We ran PBE on BaNi4In12 in Im-3 and found that its enthalpy of formation is -0.08 eV atom⁻¹.

In the lab, Ti2InN (P63/mmc) at ambient pressure shows a = 3.077, c = 14.021 Å (powder, X-ray diffraction). In the lab, Ti2InN (hexagonal, P63/mmc) at ambient pressure shows a density of 6.54 g/cm³ (X-ray density). We ran PBEsol on Ti2InN in P63/mmc (at 12 GPa) and found that its lattice parameter a is 2.981 Å, its lattice parameter c is 13.63 Å, its calculated density is 7.112 g cm⁻³, its mean distance to the closest neighbouring atom is 2.253 Å, its shortest N–X distance (X in the first shell) is 2.047 Å and its maximum distance from N to its first-shell neighbors is 2.047 Å.

We ran r²SCAN on NaLuS2 (sodium lutetium sulfide) in R-3m (uniaxial strain ∥ [1-100]: +1.5%) and found that its energy relative to the unstrained structure is 1.620 meV/atom and its uniaxial tensile stress (negative in compression) is 1.614 GPa.

When Fe4CoPtNi4 in Pm (+4.5% biaxial strain in the (001) plane, other dimensions held) is calculated with MACE-MPA-0 (machine-learned potential), the energy relative to the unstrained structure is 57.36 meV/atom and the average of the two in-plane principal stresses (tension taken as positive) is 15.22 GPa.

When YAlO3 (P63/mmc) at ambient pressure is measured, the volume is 12.34 Å³/atom (diffraction). When cubic perovskite yttrium orthoaluminate in Pm-3m (P = 5 GPa) is calculated with PBEsol, the mean atomic volume is 9.7 Å^3/atom.

When Ge7Si in P3m1 (-2.25% uniaxial strain along [11-20], other dimensions held) is calculated with PBEsol, the lowest q = 0 optical phonon frequency ν_opt (minus sign if imaginary) is 47.07 cm^-1.

As measured, CoSi (P213) has a formation enthalpy of -95.9 kJ/mol (298 K). When B20 cobalt monosilicide in P213 is calculated with PET-OMat-S (machine-learned potential), the enthalpy of formation is -0.61 eV atom⁻¹.

Experiment gives unstrained SiC (3C, F-43m) a smallest direct gap of 6.0 eV (298 K). When 8H-silicon carbide (+1.5% [11-20] uniaxial strain, lateral dimensions fixed) is calculated with PBE, the calculated E_g^dir is 2.842 eV.